First-principles data

## thortveitite-type Sc2Ge2O7 (C2/m), -3% biaxial strain in the (100) plane
DD-RSH-CAM results
calculated Eg (direct): 8.000 eV

## K2TaNbO6 (Imm2), +1% biaxial strain parallel to (010)
HSE06 results
calculated Eg (direct): 3.583 eV

## ClBr (P21/c)
HSE06+D3 results
calculated Eg (direct): 3.190 eV

## CsCuC2 (P4_2/mmc)
r²SCAN-L results
calculated Eg (direct): 1.735 eV

## MgZn3S2Se2 (Fmm2), on the lattice of MgCd3S2Se2
HSE06 results
calculated Eg (direct): 2.219 eV

## Al3B2As5 (R3m), -1.2% biaxial strain parallel to (10-10)
LAK results
calculated Eg (direct): 0.891 eV

## NaLiAg2HfS4 (P-42m), -1% biaxial strain in the (001) plane
DSH results
calculated Eg (direct): 4.636 eV

## CdBeSSe (Pmn2_1), +2.4% biaxial strain parallel to (001)
LDA results
calculated Eg (direct): 1.688 eV

## MgPdO3 (P6_322)
DD-PBE0 results
calculated Eg (direct): 3.163 eV

## B3 MgO
evGW0@PBEsol results
calculated Eg (direct): 6.338 eV
lab value: MgO (rock-salt, Fm-3m): band gap 7.8 eV (approximate)

## Mg2Zn3S3Se2 (R3m), in the Cd2Zn3S3Se2 lattice
HSE06 results
calculated Eg (direct): 2.553 eV

## Ba2In2O5 (P4/mmm), in the Ba2Sc2O5 lattice
TM results
calculated Eg (direct): 1.067 eV
lab value: Ba2In2O5 (Ima2): optical gap 2.94 eV (at an unstated temperature, by diffuse reflectance spectroscopy, on a polycrystal)

## Na2Li2CaP2 (R-3m), uniaxial [1-100] strain of -0.8%
HSE06 results
calculated Eg (direct): 2.036 eV

## Ge3Si11 (R3m)
PBE0 results
calculated Eg (direct): 2.568 eV

## CB4Cl6O (R3m), at 3 GPa
vdW-DF2 results
calculated Eg (direct): 3.995 eV

## Cu3Sc3SiSe8 (P-4), -3.6% biaxial strain parallel to (001)
HSE06 results
calculated Eg (direct): 2.543 eV
energy relative to the unstrained structure: 6.287 meV per atom
average in-plane normal stress (+ tensile, − compressive): -1.149 GPa